DFT results

formula; space group; case; measured; method; average volume per atom [Å^3/atom]
epsilon-NbN; P63/mmc; at 1.5 GPa, started as P63/mmc; NbN (Fm-3m) at ambient pressure: volume = 10.47 Å³/atom (diffraction); DFT-PBEsol; 10.5
orthorhombic Ru₂AgCu₃; Amm2; +1.5% axial strain in the [001] direction; -; DFT-HSE06; 13.6